DFT results

[r²SCAN] GaAl3Ba2Se8 (Pm): cell volume per atom = 29.3 Å^3/atom
[r²SCAN] Mn2ScGe4 (I4/mmm): cell volume per atom = 16.5 Å^3/atom
[DFT-LDA] MoReP2 (P63/mmc): cell volume per atom = 13.9 Å^3/atom
[r²SCAN] V2Cu6S4TeSe3 (Cm), +1% biaxial strain in the (001) plane: cell volume per atom = 21.3 Å^3/atom
[HSE] MgTiAg4 (Cmmm), +0.75% uniaxial strain along [100]: cell volume per atom = 17.4 Å^3/atom
[GGA-PBEsol] Bi5Ti3In (P6/mmm): cell volume per atom = 27.1 Å^3/atom
[GGA-PBEsol] TiTa4Hf3Si4 (Amm2), +1% biaxial strain in the (001) plane: cell volume per atom = 16.7 Å^3/atom
[PET-OMat-S (machine-learned potential)] FeCo2Pd (P3m1): cell volume per atom = 12.4 Å^3/atom
[HSE] ZnHg3Mg2S6 (P3m1): cell volume per atom = 23.9 Å^3/atom
[GGA-PBEsol] PbCrF6 (I4/m): cell volume per atom = 18.0 Å^3/atom
[r²SCAN] CaSr2NAs (Imma): cell volume per atom = 24.7 Å^3/atom
[CHGNet 0.3.0 (machine-learned potential)] Al3CuLiNiY3 (P-62c), +1.6% biaxial strain in the (0001) plane: cell volume per atom = 19.7 Å^3/atom
[MACE-MPA-0 (machine-learned potential)] zinc-blende manganese telluride: cell volume per atom = 33.1 Å^3/atom; vs observed: MnTe (P63/mmc): volume 24.89 Å³/atom (diffraction)
[GGA-PBEsol] Ga2AsSb (R3m): cell volume per atom = 25.6 Å^3/atom
[GGA-PBEsol] BaSrNb2O6 (Fm-3m): cell volume per atom = 13.2 Å^3/atom
[rev-vdW-DF2] silicon tetrachloride (SiCl4) (I-43m) (remark: doubtful: two programs disagree under rev-vdW-DF2): cell volume per atom = 32.1 Å^3/atom
[PET-OMAD-S (machine-learned potential)] Mo3GeSi5 (I4mm): cell volume per atom = 13.5 Å^3/atom
[GGA-PBEsol] sodium carbide (NaC) (I41/acd): cell volume per atom = 17.5 Å^3/atom; vs observed: volume 18.12 Å³/atom (diffraction)
[MACE-MPA-0 (machine-learned potential)] W6PtRh (P4/mmm), at 3 GPa: cell volume per atom = 15.4 Å^3/atom
[r2SCAN+D3(BJ)] Zr3S2Se2Te2 (P3m1), P3m1 order with 33% unlike pairs: cell volume per atom = 26.3 Å^3/atom
[vdW-DF3-opt2] Mo15Ta (Pm-3m): cell volume per atom = 15.7 Å^3/atom
[SevenNet-l3i5 (machine-learned potential)] Ti3LuC3 (Cc): cell volume per atom = 12.7 Å^3/atom
[WC] Al4N3P (R3m): cell volume per atom = 12.5 Å^3/atom
[GGA-PBEsol] TiVNb16 (C2/m): cell volume per atom = 17.2 Å^3/atom